Simulation summary

compound; space group; system; experiment; method; average volume per atom [Å^3/atom]
cubic Ba3WS6; Fm-3m, #225; at p = 3 GPa; -; DFT-PBEsol; 26.7
VNbO4; Cmmm; at 4 GPa; -; CHGNet 0.3.0 (machine-learned potential); 11.3
rhombohedral NbRu; R-3m, #166; -; NbRu (P4/mmm): volume 15.88 Å³/atom (diffraction); DFT-r2SCAN; 15.9
B-V2O5; C2/c, #15; -; V2O5 (Pmmn): volume 12.91 Å³/atom (diffraction); optB88-vdW; 10.4
Al8P7Sb; Cm; -; -; GFN1-xTB (tight binding); 21.8
Au2PbSnO4; P-3m1; -; -; MACE-MPA-0 (machine-learned potential); 17.1
trigonal In2AlPAs2; P3m1, #156; -; -; DFT-PBE; 26.4
trigonal ScGe2SbTe5; P3m1, #156; (0001) plane strained biaxially by -1.5%; -; rev-vdW-DF2; 28.6
tetragonal Ta3Hf2C5; I4/mmm, #139; -; -; DFT-r2SCAN; 11.6
B1 AgF; -; -; volume 14.89 Å³/atom (diffraction); DFT-PBE; 15.8
hexagonal W3MoTe8; P-6m2, #187; -; -; rev-vdW-DF2; 26.8
monoclinic Mg5ZnS5Se; P2, #3; -; -; DFT-PBEsol; 22.5